Simulation summary

Formula; Space group; Case; Theory; Mean atomic volume [A^3/atom]; expt.
Zr2SrBaS6; P-6m2, #187; -; MACE-MPA-0 (machine-learned potential); 25.9; -
CaCO3; Pnma; +1.6% biaxial strain in the (001) plane; PET-OMat-S (machine-learned potential); 13.0; unstrained CaCO3 (Pnma): volume 11.35 Å³/atom (diffraction)
Mo2HfN3; P-3m1, #164; -; GGA-PBEsol; 10.4; -
α-gallium nitride; -; -; GGA-PBEsol; 11.4; volume 11.52 Å³/atom (diffraction)